First-principles data

[DFT (PBE)] CsLi5S3 [C2/m]: computed E_g = 2.88 eV
[r2SCAN+rVV10] SrSiS3 [P2_1/c]: net magnetic moment μ = 0.00 μB per atom
[r2SCAN meta-GGA] Re2MnNiSi2 [Ama2]: bulk elastic modulus = 304 GPa
[r2SCAN+D4] AlNbCl8 [Cmcm]: net magnetic moment μ = 0.00 μB per atom
[DFT (PBE)] Sr2MnSbO6 [I4/m]: net magnetic moment μ = 0.00 μB per atom
[r2SCAN+U] Y2MnO4(AsO4) [I-4m2]: net magnetic moment μ = 0.00 μB per atom
[r2SCAN meta-GGA] Rb2AgNiF6 [Fm-3m]: heat of formation = -2.36 eV/atom
[r2SCAN+rVV10] TlPbF3 [Pnma]: heat of formation = -2.26 eV/atom
[r2SCAN meta-GGA] TlBAs2 [I-42d]: volume per atom = 20.4 Å3/atom
[r2SCAN meta-GGA] Be2NbN3 [Pbcn]: ρ = 4.42 g/cm3, E_compound − E_competing phases = 35 meV/atom, cohesion energy = 5.85 eV/atom
[DFT (PBEsol)] V3Fe2Si3N [P6_3/mcm]: maximum magnetic moment on an individual atom = 0.98 μB, saturation magnetic polarisation J_s = 0.21 T, magnitude of the spin polarization at the Fermi level = 21 %, energetic preference for ferromagnetism over the lowest-lying alternative ordering = 7 meV per magnetic atom
[r2SCAN meta-GGA] YZr2H7 [I4_1md]: heat of formation = -0.56 eV/atom
[r2SCAN meta-GGA] Ca2MgPd2 [Immm]: bulk elastic modulus = 59 GPa
[r2SCAN meta-GGA] TlMnRhSe3 [Cmcm]: computed E_g = 0.07 eV
[r2SCAN meta-GGA] TiN2 [I4/mcm]: heat of formation = -0.91 eV/atom
[r2SCAN meta-GGA] WCoBe2 [P4mm]: ρ = 10.41 g/cm3, E_compound − E_competing phases = 202 meV/atom, cohesion energy = 5.11 eV/atom, total density of states (TDOS) at E_F = 0.27 per eV per atom
[r2SCAN meta-GGA] Ba2HgCdO4 [P4/mmm]: net magnetic moment μ = 0.00 μB per atom
[HSE06 hybrid DFT] NaTl2GaF6 [Fm-3m]: computed smallest direct gap = 5.69 eV, ρ = 6.61 g/cm3, E_compound − E_competing phases = -20 meV/atom
[r2SCAN meta-GGA] Pa4OsTe3 [Im-3m]: maximum magnetic moment on an individual atom = 1.46 μB, saturation magnetic polarisation J_s = 0.49 T, magnitude of the spin polarization at the Fermi level = 70 %, energetic preference for ferromagnetism over the lowest-lying alternative ordering = 59 meV per magnetic atom
[r2SCAN+U] BaFeO2 [Cmcm]: heat of formation = -2.21 eV/atom
[r2SCANh] 3R beta-CuSCN [R3m]: volume per atom = 17.2 Å3/atom [lab value: CuSCN (Pbca): volume = 16.53 Å³/atom (diffraction)]
[r2SCAN meta-GGA] Na3Tl(PO4)2 [C2/m]: heat of formation = -2.17 eV/atom
[DFT (PBE)] Ca3YMg4 [Im-3m], no spin: heat of formation = -0.09 eV/atom
[r2SCAN meta-GGA] MnFeB [C2/m]: heat of formation = -0.23 eV/atom
[a study of an altermagnet's splitting in HSE06 (with r2SCAN's k-mesh correction)] Cu3Mg5O8 [Pccm] (remark: from a coarse k-mesh): average altermagnetic splitting ⟨ΔE⟩ from HSE06 = 0.019 eV
[r2SCAN+rVV10] K2CuP [Cmcm]: volume per atom = 25.4 Å3/atom
[r2SCAN meta-GGA] Ti2AgAu [Pmm2], no spin: bulk elastic modulus = 139 GPa
[DFT (PBE)] LiBiO2 [Ibam]: ρ = 6.89 g/cm3, E_compound − E_competing phases = 6 meV/atom, cohesion energy = 4.08 eV/atom
[rev-vdW-DF2] NaGeCl3 [P63]: heat of formation = -1.34 eV/atom
[r2SCAN meta-GGA] ThCoAl [Pnma], non-spin-polarized: volume per atom = 18.9 Å3/atom
[DFT (PBE)] Rb2UO4 [I4/mmm]: volume per atom = 19.5 Å3/atom
[r2SCAN+rVV10] Gd2PBr2 [P3m1]: maximum magnetic moment on an individual atom = 7.15 μB, saturation magnetic polarisation J_s = 0.04 T, magnitude of the spin polarization at the Fermi level = 7 %, energetic preference for ferromagnetism over the lowest-lying alternative ordering = -6.7 meV per magnetic atom